Simulation summary

an optimally tuned hybrid run on CaB2O4 [Pbcn] finished: calculated energy gap = 9.0 eV
HSE06 run on SrAgCuSiTe4 [P31] finished: calculated energy gap = 1.7 eV
PBEsol run on Mo3Ir [Pm-3n] finished: calculated energy gap = 0.0 eV [expt.: band gap 0 eV (a metal, no gap)]
DD-r2SCANH with spin-orbit coupling run on YAl(BO3)2 [R-3] finished: calculated energy gap = 9.2 eV
HSE06 run on Bi8Zr3Ti5O28 [P1] finished: calculated energy gap = 4.0 eV
HSE06 run on AlIr5V6O24 [Imm2] finished: calculated energy gap = 2.0 eV
HSE06 run on fergusonite LaNbO4 finished: calculated energy gap = 5.4 eV [expt.: band gap 4.35 eV (monoclinic fergusonite, powder, UV-vis diffuse reflectance)]
DD-RSH-CAM with spin-orbit coupling run on ZnAl2GeN4 [Pmn21] finished: calculated energy gap = 5.1 eV
GW (G0W0 from r2SCAN) run on Be2(NH3)B4N4F4 [R3], start: r²SCAN finished: calculated energy gap = 7.0 eV
HSE06 run on Al3AsS6 [P63] finished: calculated energy gap = 3.5 eV
r²SCAN run on BeCo2O4 [Imma] finished: calculated energy gap = 0.6 eV
DD-r2SCANH with spin-orbit coupling run on CdGa4As2Se4 [C222] finished: calculated energy gap = 1.7 eV
G0W0 with spin-orbit coupling run on stibiocolumbite (NbSbO4) finished: calculated energy gap = 4.0 eV [expt.: band gap 3.12 eV (powder)]
HSE06+D3 run on BF3 [P63/m] finished: calculated energy gap = 10.4 eV
HSE06+D3 run on GaAlTe2 [R3m] finished: calculated energy gap = 0.9 eV
HSE06 run on NaSiB3 [R-3m] finished: calculated energy gap = 3.4 eV
DD-r2SCANH with spin-orbit coupling run on ZnAl2SiAs4 [I-4] finished: calculated energy gap = 1.9 eV
an optimally tuned hybrid with spin-orbit coupling run on YScO2(O2) [Cm] finished: calculated energy gap = 6.6 eV
r2SCAN+U run on NiTeO3 [Pnma] finished: calculated energy gap = 2.9 eV
r2SCAN+rVV10 run on Mg2InSbTe2 [P63mc] finished: calculated energy gap = 1.1 eV
HSE06 run on BaSbO3 [I4/m] finished: calculated energy gap = 1.5 eV [expt.: BaSbO3 (breathing-distorted cubic perovskite, Fm-3m): smallest direct gap 2.54 eV (powder, 300 K, diffuse reflectance spectroscopy)]
HSE06 run on (NO)(CO2)(BF4) [P21/m] finished: calculated energy gap = 3.9 eV
HSE06 run on CsAgSiTe3 [Cmme] finished: calculated energy gap = 1.7 eV
DD-r2SCANH with spin-orbit coupling run on In3PO4 [P63] finished: calculated energy gap = 1.1 eV
HSEsol run on AgInTe2 chalcopyrite finished: calculated energy gap = 1.0 eV [expt.: band gap 0.95 eV (chalcopyrite, thermal gap at 0 K)]
HSE06 run on CsInTe2 [C2/c] finished: calculated energy gap = 2.3 eV [expt.: CsInTe2 (I4/mcm): band gap 2.16 eV]
HSE06 run on Zn4H2SCl4 [P3m1] finished: calculated energy gap = 4.8 eV
HSE06 run on bixbyite Ga2O3 finished: calculated energy gap = 4.3 eV [expt.: Ga2O3 (beta, monoclinic, C2/m): band gap 4.71 eV (single crystal, optical transmission)]
HSE06 run on Li2TiSe3 [C2/m] finished: calculated energy gap = 1.1 eV
HSE06 run on MgGaAlO4 [Imma] finished: calculated energy gap = 5.3 eV
HSE06 run on CsRbIr2Ta2O12 [Imm2] finished: calculated energy gap = 1.4 eV
DD-RSH-CAM with spin-orbit coupling run on KNaCuAsSe4 [I-4] finished: calculated energy gap = 2.2 eV